PET-OMAD-S (machine-learned potential) run on AlIn2ScN4 (No. 99) finished: lowest optical phonon frequency at Γ (imaginary shown as negative) = -155.0 1/cm
MACE-MPA-0 (machine-learned potential) run on LaSO (Cmce), +1.5% uniaxial strain along [100] (remark: without LO-TO splitting) finished: maximum zone-center phonon frequency (no LO-TO splitting) = 467 1/cm [expt.: unstrained LaSO (Cmce): highest zone-centre phonon 498 cm⁻¹ (powder, Raman)]
PBEsol run on Sn3S4Se2, ultrathin sheet, at the lattice parameters of Mo3S4Se2 (remark: doubtful) finished: workfunction = 5.12 eV
PBE run on NbLi2SbO6 (No. 148) finished: volume = 10.8 A^3/atom
PET-OMAD-S (machine-learned potential) run on TaBaO3 (No. 221), biaxially strained by -1.5% in the (111) plane finished: volume = 13.3 A^3/atom
PBEsol run on TiWSi2 (No. 6) finished: mean density of states in a window of roughly ±0.4 eV centred on E_F = 0.560 states/eV per atom
PBEsol run on MgCdAl4O8 (F-43m) finished: ΔE_f = -2.80 eV atom⁻¹
r2SCAN+D3(BJ) run on GeSi2O6 (No. 5), uniaxially strained by +1.5% along [010] finished: calculated direct gap E_g,dir = 5.481 eV
LDA run on InScN2 (No. 12) finished: ΔE_f = -1.34 eV atom⁻¹
PBE run on Cu2La (No. 191) finished: mean density of states in a window of roughly ±0.2 eV centred on E_F = 0.624 states/eV per atom, average v_F = 5.283 10⁵ m/s
PBE run on Zn3MgS4 (No. 156), biaxially strained by +0.75% in the (0001) plane finished: calculated energy band gap = 2.33 eV [expt.: Zn0.75Mg0.25S (alloy, P63mc): band gap 3.95 eV (film, 300 K, optical transmission)]
MS2 run on GaInN2 (No. 8) finished: calculated energy band gap = 0.32 eV [expt.: In0.5Ga0.5N (alloy, wurtzite, P63mc): band gap 1.75 eV (film, 295 K, optical absorption)]